Calculated properties

According to rSCAN, ZrV2N (P4/nmm, tetragonal) has a density of electronic states g(E) within roughly 0.2 eV on either side of the Fermi level of 0.812 states/eV per atom. At the DFT (PBEsol) level, Ca2ThTe3S (Amm2, orthorhombic) shows a relative permittivity ε_r (electronic contribution, averaged over directions) of 6.984 and a zero-frequency electronic refractive index (directional average) of 2.643. According to r2SCAN meta-GGA, Mg2LiInSe4 (Cm, monoclinic) has a lowest zone-centre optic mode frequency (negative when imaginary) of 49.61 1/cm, a relative permittivity ε_r (electronic contribution, averaged over directions) of 4.836 and a zero-frequency electronic refractive index (directional average) of 2.199. According to GLLB-SC, InAl3P4 (Amm2, orthorhombic) has a calculated band-gap energy of 2.50 eV. At the optB86b-vdW level, Sc2SeTe2 (R-3m, rhombohedral) shows a density of electronic states g(E) within roughly 0.2 eV on either side of the Fermi level of 0.076 states/eV per atom. According to r2SCAN meta-GGA, Ga3AlAs2Sb2 (Pmm2, orthorhombic) (biaxial ε_∥ = -0.8%, (100) plane) (remark: without LO-TO splitting) has an ω_max(Γ) of 359 1/cm. According to r2SCAN+rVV10, W3Te4S2 (P1) has a mean atomic volume of 23.7 A^3/atom. At the PET-OMat-S (machine-learned potential) level, Mn3FeAu2C2 (Pm, monoclinic) shows an isotropic shear modulus μ (Hill approximation) of 62.01 GPa, an isotropic Young's modulus in the Voigt–Reuss–Hill (VRH) scheme of 165.3 GPa, a maximum zone-centre phonon frequency ω_max of the modelled cell of 642.9 1/cm, an energy of mixing ΔE_mix (reference states: Mn2AuC and Fe2AuC, both in space group R-3m) of -3.541 meV per atom, a ν_VRH of 0.333 and an aggregate compressional wave velocity V_P of 4.712 km s⁻¹. According to HSE06 hybrid DFT, KLuO2 (P63/mmc, hexagonal) (strained +2.25% in shear between [1-100] and [11-20]) has a calculated minimum direct band gap of 5.298 eV, a strain energy E_s of 1.922 meV per atom and a shear stress τ of 1.780 GPa. According to DFT (PBEsol), Sc3Hf2ZrIr6 (C2/m, monoclinic) has a bulk modulus of 201 GPa. Experiment gives unstrained Ge (4-layer polytype, P63/mmc) a highest zone-centre phonon of 299 cm⁻¹ (powder, Raman). According to optB88-vdW, 2H-Ge (biaxial ε_∥ = +2.4%, (11-20) plane) (remark: without LO-TO splitting) has an ω_max(Γ) of 262 1/cm. At the r2SCAN-L level, PbSiC3 (R-3m, rhombohedral) shows a density of electronic states g(E) within roughly 0.2 eV on either side of the Fermi level of 0.119 states/eV per atom. According to r2SCAN+rVV10, Ag2TeI6 (P-31m, trigonal) (remark: doubtful) has an electron effective mass m* of 0.52 m₀. At the DFT (PBEsol) level, MgCrCl6 (R-3, rhombohedral) shows an elastic modulus C13 of 22.54 GPa, an elastic modulus C33 of 71.12 GPa, an elastic modulus C44 of 25.02 GPa, a largest on-site spin moment of 2.107 μB, a ν_VRH of 0.232 and an aggregate compressional wave velocity V_P of 4.633 km s⁻¹. At the PBEsol+DMFT level, Mo3B4 (Immm) (on the lattice of Ta3B4) shows a largest local d moment surviving at long times in the paramagnet of 0.139 μB, a maximum short-time (τ = 0) d-shell moment of 1.742 μB and a quasi-particle mass in units of the bare band mass of 1.105. At the vdW-DF3-opt1 level, PbHg3SeTe3 (R3m, rhombohedral) shows a ΔH_f of -0.07 eV per atom. At the DFT (PBEsol) level, Ti4NiAu (P4/mmm, tetragonal) shows a density of electronic states g(E) within roughly 0.2 eV on either side of the Fermi level of 0.683 states/eV per atom, an isotropic shear modulus μ (Hill approximation) of 59.73 GPa, an isotropic Young's modulus in the Voigt–Reuss–Hill (VRH) scheme of 158.4 GPa, an elastic modulus C11 of 238.1 GPa, an elastic modulus C12 of 87.73 GPa and an elastic modulus C13 of 133.4 GPa. According to MACE-MPA-0 (machine-learned potential), Cu3Co4Ge2 (P-3m1, trigonal) (remark: without LO-TO splitting) has an ω_max(Γ) of 242 1/cm. According to HSE06 hybrid DFT, C40 VSi2 (P6222, hexagonal) (biaxial ε_∥ = +1%, (11-20) plane) has a lowest zone-centre optic mode frequency (negative when imaginary) of 167.8 1/cm. At the HSE06 hybrid DFT level, NbPt6Ga (P4/mmm, tetragonal) (remark: doubtful: it includes the strain energy of another functional's geometry) shows a ΔH_f of -0.73 eV per atom. At the DFT (PBEsol) level, SmYO2Br2 (Imma, orthorhombic) shows a calculated band-gap energy of 0.00 eV. At the DFT (PBEsol) level, Rb2CaThS4 (P2/m, monoclinic) shows a hole effective mass (harmonic mean over directions) of 1.121 m₀, an isotropic shear modulus μ (Hill approximation) of 23.53 GPa, an isotropic Young's modulus in the Voigt–Reuss–Hill (VRH) scheme of 59.14 GPa, a ν_VRH of 0.257 and an aggregate compressional wave velocity V_P of 4.136 km s⁻¹. As measured, CuAlS2 (I-42d) has a highest zone-centre phonon of 446 cm⁻¹ (single crystal, 300 K, Raman scattering). At the r2SCAN+D3(BJ) level, chalcopyrite CuAlS2 (remark: without LO-TO splitting) shows an ω_max(Γ) of 452 1/cm. According to vdW-DF2, CrRh2 (P63/mmc) has a density of electronic states g(E) within roughly 0.2 eV on either side of the Fermi level of 0.959 states/eV per atom. At the PET-MAD-S 1.6 (machine-learned potential) level, MgZn3S3Te (Amm2) shows a mean atomic volume of 22.5 A^3/atom. At the EAM (force field) level, NiCu3Ag2 (P-3m1) (+2% uniaxial strain along [0001]) shows a strain energy E_s of 2.487 meV per atom and a uniaxial stress (tension positive) of 2.876 GPa. At the DFT (PBEsol) level, CaMg2Bi2 (P-3m1, trigonal) (biaxial ε_∥ = -0.75%, (0001) plane) shows a calculated minimum direct band gap of 0.603 eV. According to DFT (PBEsol), KIO3 (P63, hexagonal) (remark: without LO-TO splitting) has an ω_max(Γ) of 803 1/cm. At the r2SCAN meta-GGA level, Ti3Co2Ga3 (P-62m, hexagonal) shows an a of 6.639 Å, a unit-cell edge length c of 2.967 Å, a ρ of 6.902 g/cm3 and a mean distance to the closest neighbouring atom of 2.527 Å. According to r2SCAN+rVV10, PtSnTe3S (P3m1) has a density of electronic states g(E) within roughly 0.2 eV on either side of the Fermi level of 0.347 states/eV per atom. According to r2SCAN meta-GGA, Ge3Se2Te (C2/c, monoclinic) has a ΔH_f of -0.07 eV per atom. According to HISS, MgBeZnSe3 (P3m1) (+2.4% shear strain between [1-100] and [0001]) has a calculated minimum direct band gap of 3.656 eV.